Simulation summary

the cerium telluride CeTe3 [Cmcm] was studied in revPBE (remark: it relaxed far from the starting structure; in its own antiferromagnetic order), where its magnetization M equals 0.00 μB/atom. the nickel silicide Ni31Si12 [P321] was studied in r2SCAN meta-GGA, where its cohesive energy per atom equals 5.11 eV/atom. Within AM05, skutterudite RhAs3 is found to have a single-crystal elastic constant C33 of 245 GPa, a single-crystal elastic constant C44 of 74.8 GPa and a single-crystal elastic constant C66 of 74.8 GPa. Within PBE0, the gadolinium silicide Gd5Si3 [P63/mcm] is found to have a magnetization M of 4.75 μB/atom. TlAgSe2 [P-31m] was studied in r²SCAN, corrected for spin-orbit coupling, where its formation energy per atom equals 0.06 eV/atom. the barium yttrium copper oxide BaY2CuO5 [Pnma] was studied in r2SCAN meta-GGA, where its cell length a equals 12.160 Å, its unit cell dimension b equals 5.661 Å and its lattice constant c equals 7.154 Å. As measured, it has a = 12.181, b = 5.658, c = 7.132 Å (diffraction, on the paper's own axes). the indium telluride In2Te3 [Imm2] was studied in r²SCAN+D4, where its cell length a equals 4.392 Å, its unit cell dimension b equals 13.231 Å and its lattice constant c equals 6.283 Å. Within DFT (PBE), CaCu5-type LaNi5 is found to have a Ni spin moment of 0.37 Bohr magnetons. Within SCAN, β-NbPt3 is found to have a formation energy per atom of -0.81 eV/atom. Within MS2, L12 PtCu3 is found to have an atomic volume of 12.3 Å3/atom. chromite (FeCr2O4) was studied in HSE06 hybrid DFT, where its atomic volume equals 10.5 Å3/atom. Experimentally, it has a volume of 10.50 Å³/atom (diffraction). L12 Ni3Al was studied in HSE06 hybrid DFT, where its shear modulus (isotropic average) equals 88.5 GPa, its effective isotropic Young modulus Y equals 229 GPa, its Poisson coefficient ν in the isotropic approximation equals 0.291, its single-crystal elastic constant C11 equals 242 GPa, its single-crystal elastic constant C12 equals 152 GPa and its single-crystal elastic constant C13 equals 152 GPa. In the lab, Ni3Al (Pm-3m) shows a shear modulus of 77.8 GPa (L1_2), a Young's modulus of 200 GPa (L1_2, 298 K), a Poisson's ratio of 0.305 (polycrystal, 298 K), a C11 of 224.3 GPa (cubic, single crystal) and a C12 of 149 GPa (L1_2, extrapolated to 0 K).